Simulation summary

crystal, space group, case, theory, remark, result, measured
ZrVN2, "R-3m, #166", -, DFT-r2SCAN, -, mean atomic volume 10 Å3/atom, -
CoPt3Ni2Cu6, "Pmm2, #25", -1.2% biaxial strain parallel to (100), DFT-PBEsol, -, electronic density of states near the Fermi level (within about 0.4 eV) 0.822 states/eV per atom; near-EF spin polarization -23.01 %; largest local magnetic moment (spin contribution) 1.596 μ_B; strain energy Es 3.536 meV/atom; mean in-plane stress σ∥ (positive = tensile) -3.583 GPa, -
aluminium niobate, "P2/c, #13", -, WC, -, elastic Debye temperature θD 664.1 K, -
Tm6RhCo, "Pmc21, #26", -, DFT-PBE, -, ΔEf -0.4 eV per atom, -
TiWMoAl, F-43m, -, SevenNet-l3i5 (machine-learned potential), without LO-TO splitting, highest optical phonon frequency at Γ 315 cm⁻¹, -
Sc4Se3S, "Pm-3m, #221", -, PET-OMat-S (machine-learned potential), -, modulus of rigidity (Hill average) 31.66 GPa; Hill-averaged Young's modulus 84.16 GPa; C11 185.9 GPa; C12 30.13 GPa; C44 15.53 GPa, -
C11b molybdenum digermanide, -, -, DFT (LDA), doubtful: it includes the strain energy of another functional's geometry, ΔE (vs. Pnma phase) 29.94 meV/atom, -
Ba2SrTi3O9, "Cmm2, #35", -3.6% biaxial strain parallel to (010), PET-OMat-S (machine-learned potential), doubtful: the cell's symmetry or starting geometry may have kept it from a lower structure, mean atomic volume 12 Å3/atom, -
MoSeTe, "P-6m2, #187", -, DFT-r2SCAN, doubtful: it includes the strain energy of another functional's geometry, ΔEf -0.5 eV per atom, -
Ba2SrSeO6, R-3, on the lattice of Ba2SrWO6, PBE0@PBE, -, calculated band-gap energy 4.7 eV, -
nickel monoxide, "R-3m, #166", +3% biaxial strain parallel to (11-20), rigid-ion Morse (force field), -, mean atomic volume 10 Å3/atom, unstrained NiO (Fm-3m): volume = 9.11 Å³/atom (diffraction)
Sn2S3Se, "Ima2, #46", -0.5% biaxial strain parallel to (001), PET-OMat-S (machine-learned potential), -, mean atomic volume 25 Å3/atom, -